First-principles data

1. BaY2ZnO5 (Pnma): r²SCANh a-axis length 12.306 Å, lattice constant b 5.698 Å, c 7.061 Å [measured: a = 7.07, b = 12.337, c = 5.709 Å (orthorhombic green phase (BaY2CuO5 type), (Pbnm setting, x-ray powder Rietveld refinement, on the paper's own axes)]
2. chalcopyrite CuAlS2 (I-42d): revTPSS elastic stiffness coefficient c33 116 GPa, elastic stiffness coefficient c44 44.8 GPa, elastic stiffness coefficient c66 44.8 GPa
3. Ca4LaO(BO3)3 (Cm): r²SCAN+D3 modulus of elasticity in shear (isotropic) 41.4 GPa, polycrystalline elastic modulus E 110 GPa, polycrystalline Poisson's ratio ν 0.326, elastic stiffness coefficient c11 161 GPa, elastic stiffness coefficient c12 71.4 GPa, elastic stiffness coefficient c13 87.5 GPa
4. NiWO4 (P2/c): r2SCAN volume per atom 10.6 Å3/atom [measured: volume = 10.65 Å³/atom (diffraction)]
5. tetragonal Na3SbS4: LDA (remark: without LO-TO splitting) maximum zone-center phonon frequency (no LO-TO splitting) 384 cm^-1
6. Li2MoO3(TeO3) (P21/c): r²SCANh computed electronic band gap 4.15 eV
7. δ-CsPbI3: rVV10 computed minimum direct energy gap 2.33 eV
8. BN (F-43m): RPBE optical dielectric constant 4.64 [measured: electronic permittivity = 4.5 (cubic, 300 K)]
9. Ba3Ho2P4S16 (Pbcn): LDA a-axis length 18.610 Å, lattice constant b 10.030 Å, c 12.320 Å [measured: a = 19.088, b = 10.248, c = 12.565 Å (293 K, diffraction, on the paper's own axes)]
10. B2 NiGa: revPBE+D3 ΔEf -0.46 eV atom⁻¹ [measured: formation enthalpy = -91 kJ/mol, or -0.47 eV/atom (B2)]
11. Tl6SI4 (P4/mnc): rev-vdW-DF2 ΔEf -0.58 eV atom⁻¹ [measured: formation enthalpy = -595 kJ/mol (at 298 K, by electromotive force measurements)]
12. beta-Na2S2: r²SCAN0 volume per atom 21.9 Å3/atom [measured: Na2S2 (R-3m): volume = 26.23 Å³/atom (diffraction)]
13. Pt2Al3 (P-3m1): PBE ΔEf -0.99 eV atom⁻¹ [measured: formation enthalpy = -475 kJ/mol (quoted from the de Boer and Pretorius compilations)]
14. rock-salt CaO: r²SCANh elastic stiffness coefficient c33 236 GPa, elastic stiffness coefficient c44 80.9 GPa, elastic stiffness coefficient c66 80.9 GPa [measured: C44 = 80.03 GPa (single crystal, 300 K, resonant ultrasound spectroscopy)]
15. monoclinic CuF2: r²SCAN+rVV10 binding energy per atom relative to free atoms 3.82 eV atom⁻¹ [measured: cohesive energy = 3.55 eV per atom (heats of formation)]
16. CsTmCdTe3 (Cmcm): r²SCAN+rVV10 (remark: 4f levels left out) computed minimum direct energy gap 1.90 eV [measured: band gap = 2.01 eV (orthorhombic)]
17. cubanite (CuFe2S3): r²SCAN+rVV10 (remark: in its own antiferromagnetic order) total magnetic moment per atom 0.00 μB per atom
18. Cs2Ag2TiS4 (P42/mcm), after r2SCAN+rVV10 structural relaxation: HSE06 with spin-orbit coupling computed minimum direct energy gap 2.88 eV
19. OsTe2 (Pa-3): r²SCAN0 volume per atom 21.7 Å3/atom [measured: volume = 21.81 Å³/atom (diffraction)]
20. Co3O4 (Fd-3m): PBE spin magnetic moment of Co 2.13 μ_B [measured: ordered moment = 3.02 μB (normal spinel, for Co)]
21. C15 LuFe2: PBE0 ΔEf 0.04 eV atom⁻¹
22. YGG (Y3Ga5O12), using the r²SCAN-relaxed structure: r²SCAN0 computed minimum direct energy gap 6.50 eV [measured: band gap = 6.6 eV (garnet, 298 K)]
23. pyrite-type NiSe2 (Pa-3): HSE06 Debye temperature (ΘD) 359 K [measured: Debye temperature = 297 K (calorimetric, low-temperature limit)]
24. layered LiCoO2: r2SCAN volume per atom 7.9 Å3/atom [measured: volume = 8.04 Å³/atom (298 K, diffraction)]
25. kesterite-type Cu2ZnSnS4: BLYP volume per atom 21.8 Å3/atom [measured: volume = 20.02 Å³/atom (293 K, diffraction)]
26. orthorhombic perovskite SrZrO3 (Pnma), using the r²SCAN-relaxed structure: G0W0@r²SCAN, plus r²SCAN's shift by spin-orbit coupling computed minimum direct energy gap 5.93 eV
27. chalcopyrite CdGeAs2 (I-42d): r2SCAN incompressibility 61 GPa [measured: bulk modulus = 69.9 GPa (from the measured elastic constants of Hailing et al. 1982)]
28. beta-RuP4: HSE06 computed electronic band gap 1.95 eV [measured: band gap = 0.64 eV (h, triclinic, powder, 400 to 550 K, thermal gap, twice the resistivity activation energy, resistivity vs temperature)]
29. HoAu3 (Pmmn): PBEsol volume per atom 18.9 Å3/atom [measured: volume = 19.13 Å³/atom (diffraction)]
30. cassiterite (SnO2): vdW-DF3-opt2 volume per atom 12.3 Å3/atom [measured: volume = 11.91 Å³/atom (diffraction)]
31. B6O (R-3m): r²SCAN+D4 elastic stiffness coefficient c33 488 GPa, elastic stiffness coefficient c44 189 GPa, elastic stiffness coefficient c66 246 GPa
32. hematite (Fe2O3): HSEsol modulus of elasticity in shear (isotropic) 98.2 GPa, polycrystalline elastic modulus E 258 GPa, polycrystalline Poisson's ratio ν 0.315, elastic stiffness coefficient c11 389 GPa, elastic stiffness coefficient c12 187 GPa, elastic stiffness coefficient c13 154 GPa [measured: shear modulus = 95.2 GPa (hematite, isotropic polycrystalline average), Young's modulus = 200 GPa (hematite, approximate), Poisson's ratio = 0.308 (hematite, polycrystal, 298 K, ultrasonic interferometry), C11 = 355.9 GPa (single crystal, 298 K, ultrasonic)]